Simulation summary

crystal; symmetry; case; theory; calculated minimum direct energy gap [eV]; expt.
wurtzite cadmium oxide; -; -; HSEsol; 1.006; CdO (Fm-3m): smallest direct gap 2.22 eV (polycrystal, optical, degenerate n-type, annealed at 800 C, Burstein-shifted, photocurrent spectroscopy)
YVO4; I41/amd; (110) surface, 10.1 Å film; HSE06; 4.279; bulk YVO4 (I41/amd): band gap 3.78 eV (optical absorption)